With r2SCAN, we obtain for V2ZnN (space group P63/mmc, hexagonal) (nonmagnetic calculation) an atomic volume of 12 A^3/atom.
With r2SCAN, we obtain for CaPtH6 (space group R-3m, rhombohedral) an atomic volume of 9 A^3/atom.
With r²SCAN+rVV10, we obtain for MoSn3As6 (space group C2/m, monoclinic) an atomic volume of 22 A^3/atom.
With r2SCAN, we obtain for L10 Ni2FeGa (space group I4/mmm, tetragonal) an atomic volume of 12 A^3/atom.
With r2SCAN, we obtain for Co6NiGe (space group Fm-3m, cubic) an atomic volume of 11 A^3/atom.
With r²SCAN+rVV10, we obtain for Mg3TeO6 (magnesium orthotellurate) (space group R3, rhombohedral) an atomic volume of 10 A^3/atom.
Calculations on ScIn3Se6 (space group R-3m, rhombohedral) with r²SCAN+rVV10 yield an atomic volume of 25 A^3/atom.
Calculations on Zn4O2NF (space group P21/m, monoclinic) with r2SCAN yield an atomic volume of 13 A^3/atom.
With r2SCAN, we obtain for YBO3 (yttrium borate) (space group Pm-3m, cubic) an atomic volume of 8 A^3/atom. Experiment gives YBO3 (Cmcm) a volume of 10.89 Å³/atom (diffraction).
Calculations on AuSiAs (space group R3m, rhombohedral) with r²SCAN+rVV10 yield an atomic volume of 22 A^3/atom.
Calculations on Sn2SiO4 (space group R-3, rhombohedral) with r²SCAN+rVV10 yield an atomic volume of 17 A^3/atom.
Calculations on Sc(IO3)(SeO4) (space group P1, triclinic) with r2SCAN yield an atomic volume of 16 A^3/atom.